Simulation summary

LAK run on VRh3 (Pm-3m), +1.6% uniaxial strain along [001] finished: density of states within about 0.2 eV of the Fermi level = 0.538 states/eV per atom, mean Fermi velocity = 5.177 10⁵ m/s
LDA run on CuPt-ordered GaAlAs2 (R3m), at 1 GPa finished: calculated smallest direct gap = 0.947 eV
PET-OMAD-S+D3(BJ) (machine-learned potential) run on β-bismuth monoiodide, +1% (100) biaxial strain finished: volume = 36 Å³ per atom; vs experiment: unstrained BiI (C2/m): volume = 39.78 Å³/atom (diffraction)
LDA run on SnTi3Se8 (P-4) finished: calculated smallest direct gap = 0.908 eV